{"formula": "C2H12Tl2N2", "sg": "P21/c, #14", "xc": "rVV10", "mean atomic volume [Å3/atom]": 10.9}
{"formula": "Ni5GaP", "sg": "P4/mmm", "xc": "r²SCAN+SOC", "mean atomic volume [Å3/atom]": 11.3}
{"formula": "VBiF6", "sg": "R-3, #148", "xc": "r²SCAN", "remark": "doubtful: it relaxed to a cell whose proportions differ from the given one's by over 8%", "largest on-site spin moment [μB]": 1.856}
{"formula": "Cu7Ti2", "sg": "C2/m, #12", "xc": "r²SCAN", "density of states within about 0.2 eV of the Fermi energy [states/eV per atom]": 0.662}
{"formula": "ZrMo2O8 (zirconium(IV) molybdate)", "sg": "P-3m1, #164", "case": "at 4.5 gigapascals", "xc": "SCAN+rVV10", "mean atomic volume [Å3/atom]": 12.6, "lab value": "ZrMo2O8 (C2/c) at ambient pressure: volume 13.00 Å³/atom (diffraction)"}
{"formula": "C14H14N4S6", "sg": "P-1, #2", "xc": "PBEsol+D3(BJ)", "calculated minimum vertical band gap [eV]": 0.263}
{"formula": "ordered YTa0.5Nb0.5O4", "sg": "P2, #3", "xc": "HSE06@PBE", "calculated minimum vertical band gap [eV]": 5.873}
{"formula": "ordered Sn0.5Ge0.5Se0.5Te0.5", "sg": "Pm, #6", "case": "(001)-plane biaxial strain: +3%", "xc": "HSE", "calculated minimum vertical band gap [eV]": 1.183}
{"formula": "NiCo2RuSi2", "sg": "P3m1, #156", "xc": "PET-OMat-S (machine-learned potential)", "incompressibility [GPa]": 225}
{"formula": "Au2Pd2AgNi", "sg": "P3m1, #156", "xc": "LDA", "remark": "doubtful: it includes the strain energy of another functional's geometry", "formation energy from the elements [eV/atom]": 0.07}
{"formula": "ordered Ta0.75Nb0.25Al3", "sg": "Im-3m, #229", "xc": "WC", "remark": "doubtful: it includes the strain energy of another functional's geometry", "formation energy from the elements [eV/atom]": -0.17}
{"formula": "ordered Ta4CoAl0.5Ga0.5", "sg": "P422, #89", "xc": "LDA", "density of states within about 0.4 eV of the Fermi energy [states/eV per atom]": 0.852}
{"formula": "Ga2Al2CoFe2", "sg": "Fmmm, #69", "xc": "AM05", "density of states within about 0.2 eV of the Fermi energy [states/eV per atom]": 0.433}
{"formula": "CdPb3Se4", "sg": "Amm2, #38", "case": "at 3 gigapascals", "xc": "HSE", "calculated band-gap energy [eV]": 0.71}
{"formula": "Pt8Pd2CoMn", "sg": "I4mm, #107", "xc": "MACE-MPA-0 (machine-learned potential)", "mean atomic volume [Å3/atom]": 15.2}
{"formula": "Y3As4", "sg": "I-43d, #220", "xc": "r²SCAN", "density of states within about 0.4 eV of the Fermi energy [states/eV per atom]": 0.633}
{"formula": "FeCuCaGe2", "sg": "I-4m2, #119", "case": "(001)-plane biaxial strain: -2.4%", "xc": "GGA-PBEsol", "remark": "not the ground state", "density of states within about 0.2 eV of the Fermi energy [states/eV per atom]": 0.718, "spin polarization P close to the Fermi level [%]": -27.26, "largest on-site spin moment [μB]": 1.878, "E(ε) − E(0) [meV/atom]": 6.527, "mean biaxial stress (tension positive) [GPa]": -2.680}
{"formula": "SnSc2CdO6", "sg": "R3, #146", "xc": "LDA", "calculated band-gap energy [eV]": 2.59}
{"formula": "SrMnIn3", "sg": "Pm-3m", "xc": "SevenNet-l3i5 (machine-learned potential)", "Debye temperature (elastic) [K]": 122.2}
{"formula": "ordered TlGaSe0.5Te1.5", "sg": "Fmm2, #42", "xc": "PET-MAD-S 1.6 (machine-learned potential)", "mean atomic volume [Å3/atom]": 30.6}
{"formula": "GaIn5P3As3", "sg": "Cm, #8", "xc": "MACE-MPA-0 (machine-learned potential)", "incompressibility [GPa]": 62}
{"formula": "MoV2O8", "sg": "Cmm2, #35", "xc": "HSE", "calculated band-gap energy [eV]": 2.04}
{"formula": "ordered InAl0.5Ga0.5Se3", "sg": "R3m, #160", "case": "+0.75% [11-20] uniaxial strain", "xc": "MS1", "calculated minimum vertical band gap [eV]": 0.916}
{"formula": "RuLaBa2O6", "sg": "R-3, #148", "case": "+3% [0001] uniaxial strain", "xc": "MACE-MPA-0+D3(BJ) (machine-learned potential)", "E(ε) − E(0) [meV/atom]": 4.061, "uniaxial stress (+ tensile, − compressive) [GPa]": 2.542}
{"formula": "HfGe3O8", "sg": "P-1, #2", "case": "ordered, space group P-1, 41% unlike pairs", "xc": "HSE", "mean atomic volume [Å3/atom]": 9.8}
{"formula": "BiIrTe", "sg": "Pmn21, #31", "xc": "vdW-DF2", "mean atomic volume [Å3/atom]": 28.0}
{"formula": "K2TeO4 (potassium tellurate(VI))", "sg": "I4/mmm, #139", "case": "in the Rb2TeO4 lattice", "xc": "SevenNet-0 (machine-learned potential)", "C11 [GPa]": 124.0, "C12 [GPa]": 3.02, "C13 [GPa]": -2.16, "C33 [GPa]": -2.55, "C44 [GPa]": 19.98}
{"formula": "Au9MnNb2", "sg": "P4/mmm, #123", "xc": "GGA-PBEsol", "remark": "doubtful", "c-axis length [angstrom]": 12.03}
{"formula": "Ba2PbZr3O9", "sg": "C2", "case": "+3.6% biaxial strain in the (100) plane, other dimensions held", "xc": "LDA", "mh* (harmonic average over directions) [mₑ]": 1.465}
{"formula": "MgGeP2 (magnesium germanium diphosphide)", "sg": "I-42d, #122", "case": "at 3 gigapascals", "xc": "DD-RSH-CAM", "calculated minimum vertical band gap [eV]": 2.000, "lab value": "MgGeP2 (sphalerite, F-43m) at ambient pressure: band gap 2.0 eV"}
{"formula": "W2NbS3Te2Se", "sg": "Cm, #8", "xc": "rVV10", "mean atomic volume [Å3/atom]": 22.3}
{"formula": "Al2Ni3PdTi2", "sg": "P3m1, #156", "xc": "vdW-DF2", "calculated band-gap energy [eV]": 0.00}